GeSi2O6 (C222), +3% biaxial strain in the (001) plane, other dimensions held / HSE06@PBE / computed electronic band gap 6.14 eV
lead(II) oxalate (No. 2), +0.5% biaxial strain in the (001) plane / vdW-DF-cx / computed electronic band gap 2.70 eV
HfVSi2 (Pmn21) / rSCAN / computed electronic band gap 0.00 eV
MgHf2O5 (Cmcm) / HSE06@PBE / computed electronic band gap 6.55 eV
Cu₆ZnGe (No. 187), +2% uniaxial strain along [0001] / GGA-PBE / computed electronic band gap 0.00 eV
LuScSi₂O₇ (No. 5), -2.25% uniaxial strain along [100] / GGA-PBE / computed electronic band gap 4.63 eV
ScInAlN₃ (No. 8), -1.2% biaxial strain in the (001) plane / GGA-PBEsol / computed electronic band gap 1.60 eV
Li2BiAsF12 (P-1) / GGA-PBE / computed electronic band gap 2.83 eV
rubidium aluminate (No. 227), +0.8% biaxial strain in the (001) plane / HSE06@PBE / computed electronic band gap 5.07 eV
β-tridymite SiO2 (P63/mmc) / HSE06@PBE / computed electronic band gap 7.17 eV [observed: SiO2 (phase not stated): band gap 9.0 eV (indirect)]
monoclinic disilver telluride, +0.75% biaxial strain in the (001) plane / DFT-LDA / computed electronic band gap 0.00 eV [observed: unstrained Ag2Te (P21/c): band gap 0.06 eV (bulk)]
GaAl2N3 (P3m1) / PBE+D3(BJ) / computed electronic band gap 2.88 eV [observed: GaAl2N3 (alloy, P63mc): band gap 4.87 eV (film, optical transmittance and reflectance)]
ZrIr₄Ga (No. 216) / GGA-PBE / computed electronic band gap 0.00 eV
zinc monoselenide / GW (G0W0@PBE) / computed electronic band gap 2.63 eV [observed: band gap 2.7 eV (zincblende, 298 K)]
Pb8Sb4OH2 (I4/mmm), on the lattice of Ba8Sb4OH2 / vdW-DF / computed electronic band gap 0.00 eV
Mo₃InSe₃ (No. 176), +3% uniaxial strain along [11-20] / GGA-PBEsol / computed electronic band gap 0.00 eV [observed: unstrained Mo3InSe3 (P63/m): band gap 0 eV (a metal, no gap)]
NbMoN₂ (No. 164), P-3m1 order with 25% unlike pairs / r2SCAN meta-GGA / computed electronic band gap 0.00 eV
Pb2HfTiO6 (R3m) / r2SCAN meta-GGA / computed electronic band gap 2.91 eV
CoNiSbI (No. 156) / PW91 / computed electronic band gap 0.00 eV
Ba₂PCl (No. 166), +0.8% uniaxial strain along [11-20] / HSE06@PBE / computed electronic band gap 1.82 eV
MgAs2O6 (Cmmm) / PBE0@PBE / computed electronic band gap 2.68 eV
CaZrPd₂Pb (No. 65) / rSCAN / computed electronic band gap 0.00 eV
gallium(III) antimonide / revTPSS / computed electronic band gap 0.18 eV [observed: band gap 0.68 eV (sphalerite, 298 K)]
L12-ordered Au₃Cu, +2% uniaxial strain along [001] / GGA-PBEsol / computed electronic band gap 0.00 eV [observed: unstrained Au3Cu (ordered L1_2, Pm-3m): band gap 0 eV (metallic, no gap)]